* Nb5W (space group P4/mmm): MACE-MPA-0 (machine-learned potential) (remark: without LO-TO splitting) maximum zone-center phonon frequency (no LO-TO splitting) 224 cm-1
* FeTe (space group Fm-3m), lattice fixed to that of GaTe: GGA-PBEsol average nearest-neighbour interatomic distance 2.896 Å, average distance from the Fe site to its 6 nearest neighbors 2.896 Å
* SrNiSn2Ge (space group I4mm): PET-OMat-S (machine-learned potential) formation energy per atom -0.4 eV per atom
* epsilon-In2S3, +1.5% uniaxial deformation along [0001], cell otherwise fixed: r2SCANh calculated minimum vertical band gap 1.718 eV [measured: unstrained In2S3 (β, I41/amd): smallest direct gap = 2.03 eV (300 K, optical)]
* WGaP (space group C2), +4.5% biaxial strain in (001), no Poisson relaxation: MACE-MPA-0 (machine-learned potential) strain energy per atom 52.04 meV atom⁻¹, average in-plane stress (tensile positive) 11.39 GPa
* HfZr2PdNi3Sb4 (space group Pm), +1.6% biaxial strain in the (001) plane: r²SCAN lattice parameter a 6.907 Å, unit-cell edge length b 4.262 Å, cell parameter along the c axis 7.368 Å, ρ_calc 8.664 g cm⁻³, average nearest-neighbour interatomic distance 2.599 Å, shortest Hf nearest-neighbour distance 2.670 Å
* HfNbS4 (space group P-3m1), under uniaxial strain of +0.8% in the [1-100] direction: PBEsol+DMFT largest persistent d-electron local moment in the paramagnet 0.230 μ_B, highest instantaneous on-site magnetic moment of the d electrons 1.684 μ_B, effective mass enhancement 1.171
* CrMnF6 (space group R-3): SevenNet-0 (machine-learned potential) atomic volume 13 Å3/atom
* Cs3Rb2AuSbP (space group R3m): HSE calculated electronic band gap 1.5 eV
* Sn2In2Te5 (space group P3m1), P3m1 order with 21% unlike pairs: r2SCAN+rVV10 ρ_calc 6.465 g cm⁻³, average nearest-neighbour interatomic distance 2.990 Å, lattice parameter a 4.327 Å, cell parameter along the c axis 35.02 Å
* Fe6Co2MnNi (space group P4mm): MACE-MPA-0 (machine-learned potential) (remark: without LO-TO splitting) maximum zone-center phonon frequency (no LO-TO splitting) 250 cm-1
* MoCo3 (space group P-6m2): WC calculated electronic band gap 0.0 eV
* WMoO6, sheet, +1.6% biaxial strain in its plane: TASK calculated electronic band gap 2.4 eV
* ZrSnS2Se2, 2D slab, biaxial in-plane strain ε = -0.5%: r²SCAN average nearest-neighbour interatomic distance 2.598 Å, vertical distance between the top and bottom atoms 3.213 Å, shortest S nearest-neighbour distance 2.534 Å, distance from sulfur to the furthest atom in its first coordination sphere 2.685 Å
* Sr2PbB3P3O15 (space group C2), under uniaxial strain of +1% in the [100] direction: r²SCAN strain energy per atom 0.407 meV atom⁻¹, uniaxial stress (tension positive) 1.414 GPa
* rhombohedral YOF (space group R-3m): rVV10 atomic volume 13 Å3/atom [measured: volume = 13.10 Å³/atom (diffraction)]